## TlAgI2 (space group I4/mcm)
r²SCAN+rVV10 results
mean atomic volume: 33 Å³/atom
experimental value: volume = 33.30 Å³/atom (diffraction)

## orthorhombic VSiB (space group Cmcm, #63), spin-orbit: if heavy
r2SCAN meta-GGA results
ρ(300 K) for 8 nm × 8 nm wire (r2SCAN, SOC-corrected where applicable): 25.3 μΩ-cm

## cubic zinc nickel oxide Zn3Ni13O16 (space group Im-3m, #229)
r²SCAN+U results
bulk modulus: 209 GPa

## RhBO3 (space group P63/m)
HSE06 hybrid DFT results
calculated direct band gap: 2.95 eV

## tetragonal aluminum tin germanide AlSn2Ge2 (space group I-4, #82)
r²SCAN+rVV10 results
magnetic moment: 0.0 μ_B/atom

## rhombohedral CaLa2Si2S2 (space group R-3m, #166)
GGA-PBEsol results
room-temperature resistivity: 31 μΩ-cm

## Cd2AsI (space group Pmc21)
HSE06+D3 results
calculated direct band gap: 1.78 eV
calculated band gap with SOC: 1.64 eV
density: 5.57 g/cm^3
E_compound − E_competing phases: 25 meV/atom

## tetragonal hafnium titanium tantalum nitride HfTi2TaN4 (space group P4/mmm, #123)
r2SCAN meta-GGA results
density: 10.23 g/cm^3
E_compound − E_competing phases: 103 meV/atom
cohesive energy E_c: 7.04 eV/atom
D(E_F): 0.41 per eV per atom

## monoclinic Mo3Sb2Te3 (space group C2/m, #12)
r²SCAN+rVV10 results
mean atomic volume: 28 Å³/atom

## Co2NiB (space group Pnma), (031) surface
r2SCAN meta-GGA results
WF: 4.9 eV

## monoclinic ordered In0.2Al0.8N (space group P21, #4), (100) surface plane
r²SCAN+rVV10 results
surface energy per unit area: 2.3 J m⁻²

## FeCoB2 (space group Pmc21)
r²SCAN, harmonic results
r2SCAN wavenumber of the lowest Γ-point optical phonon (negative when imaginary): 212 cm⁻¹
frequency of the top phonon branch at Γ at the r2SCAN level, ignoring LO-TO splitting: 766 cm⁻¹
lowest phonon frequency at cell-doubling wave vectors from r2SCAN (negative values denote imaginary modes): 132 cm⁻¹
r2SCAN most negative phonon frequency (0 if no imaginary modes): 0 cm⁻¹
maximum phonon wavenumber at the r2SCAN level: 781 cm⁻¹
avg. phonon freq. (DFT, r2SCAN): 412 cm⁻¹

## rhombohedral ordered Nb3Sn0.25Ge0.75 (space group R-3c, #167), (13-41) surface plane
r2SCAN meta-GGA results
surface energy per unit area: 2.1 J m⁻²

## triclinic (NH4)2K10LiZn6RhF28 (space group P1, #1)
HSE06 hybrid DFT results
calculated band gap with SOC: 4.44 eV

## rhombohedral titanium vanadium carbide Ti2V3C5 (space group R-3m, #166), spin-orbit: if heavy
isotropic Eliashberg theory in r²SCAN results
isotropic Eliashberg T_c: 7.5 K

## rhombohedral SrS2O6 (space group R-3m, #166), (12-32) surface plane
r2SCAN meta-GGA results
remark: perhaps lowered by a distortion
surface energy per unit area: 0.1 J m⁻²

## trigonal lutetium scandium molybdenum carbide LuScMo2C4 (space group P-3m1, #164), element: C
r²SCAN, with a core hole results
mean C 1s BE (with core hole): 281.75 eV
site-to-site spread in C 1s binding energy (max − min): 0.00 eV

## monoclinic calcium nickel oxide CaNi5O10 (space group C2/m, #12)
r2SCAN meta-GGA results
density: 4.38 g/cm^3
E_compound − E_competing phases: 19 meV/atom
cohesive energy E_c: 4.63 eV/atom

## KNa3InGa3BiSb15 (space group Pm), (103) surface
r²SCAN+rVV10 results
remark: may be polar
surface energy per unit area: 0.6 J m⁻²

## MgCdAs4 (space group F222)
r²SCAN+rVV10 results
bulk modulus: 46 GPa

## monoclinic nickel hafnium sulfide NiHf2S4 (space group C2/m, #12)
r2SCAN meta-GGA results
mean atomic volume: 18 Å³/atom

## SiC9 (space group Pnnm)
r²SCAN+rVV10 results
density: 2.57 g/cm^3
E_compound − E_competing phases: 148 meV/atom
cohesive energy E_c: 7.34 eV/atom
D(E_F): 0.05 per eV per atom

## monoclinic lithium tungsten oxide Li2WO4 (space group P2/c, #13)
r2SCAN meta-GGA results
magnetic moment: 0.0 μ_B/atom

## monoclinic Sc4SeS4 (space group C2/m, #12)
r2SCAN meta-GGA results
magnetic moment: 0.0 μ_B/atom

## trigonal ZrNbB2S (space group P3m1, #156), spin-orbit: if heavy
phonons alone in r²SCAN, at 300 K results
r2SCAN electron-phonon resistivity at room temperature, SOC-corrected where applicable: 19.30 μΩ-cm
r2SCAN electron mean free path at room temperature, including any spin-orbit correction: 6.5 nm

## tetragonal lithium calcium oxide LiCaO (space group P42/mmc, #131)
r²SCAN, from the optical spectrum results
ω_p,intra: 2.16 eV

## CaSi (space group P21/c)
a learned potential, on a structure that the potential relaxed and DFT didn't results
volume of the MLFF-optimized structure without DFT optimization: 23.39 Å³/atom
ΔE_f with both energy and relaxation from an ML potential instead of DFT: -0.460 eV/atom
ML-potential decomposition energy (negative if stable, structure relaxed by the potential and not by DFT): 78 meV/atom
experimental value: CaSi (Cmcm): volume = 24.22 Å³/atom (diffraction), formation enthalpy = -99.2 kJ/mol, or -0.514 eV per atom (give or take 0.023, at 298 K, from vapour pressures by Knudsen effusion)

## YBi2AlO6 (space group R3)
r2SCAN meta-GGA results
mean atomic volume: 14 Å³/atom

## chalcopyrite BeSnAs2
strained cells' levels (r²SCAN, without spin-orbit coupling) results
deformation potential constant for holes: 2.2 eV

## InS (space group C2/c)
r2SCAN meta-GGA results
mean atomic volume: 28 Å³/atom
experimental value: InS (Pnnm): volume = 23.29 Å³/atom (diffraction)

## orthorhombic tantalum tungsten boride TaWB2 (space group Pmc21, #26)
r2SCAN meta-GGA results
magnetic moment: 0.0 μ_B/atom

## rhombohedral ordered Mg0.75Hg0.25S2 (space group R-3, #148)
r²SCAN+rVV10 results
elastic shear modulus: 36 GPa
elastic modulus (E): 91 GPa